LaRuSi (P4/nmm): theory against experiment

### Volume
| source | value | notes |
|---|---|---|
| DFT (r2SCAN) | 21.61 Å³/atom | calculated |
| optB86b-vdW | 21.05 Å³/atom | calculated |
| r2SCAN+rVV10 | 21.25 Å³/atom | calculated |
| SevenNet-0 (machine-learned potential) | 21.44 Å³/atom | calculated |
| rev-vdW-DF2 | 21.09 Å³/atom | calculated |
| DFT-PBE | 21.65 Å³/atom | calculated |
| BEEF-vdW | 21.5 Å³/atom | calculated |
| HISS | 21.64 Å³/atom | calculated |
| vdW-DF3-opt2 | 21.13 Å³/atom | calculated |
| hybrid DFT (HSE06) | 21.57 Å³/atom | calculated |
| PET-OMAD-S (machine-learned potential) | 20.88 Å³/atom | calculated |
| DFT-PBEsol | 20.76 Å³/atom | calculated |
| vdW-DF-cx | 20.97 Å³/atom | calculated |
| PET-MAD-S 1.6 (machine-learned potential) | 21.52 Å³/atom | calculated |
| measured | 20.92 Å³/atom | diffraction |

### Lattice constant a
| source | value | notes |
|---|---|---|
| DFT-PBEsol | 4.21 Å | calculated |
| DFT (r2SCAN) | 4.247 Å | calculated |
| DFT-PBE | 4.254 Å | calculated |
| measured | 4.211 Å | diffraction |

### Lattice constant c
| source | value | notes |
|---|---|---|
| DFT (r2SCAN) | 7.183 Å | calculated |
| DFT-PBEsol | 7.029 Å | calculated |
| DFT-PBE | 7.154 Å | calculated |
| measured | 7.078 Å | diffraction |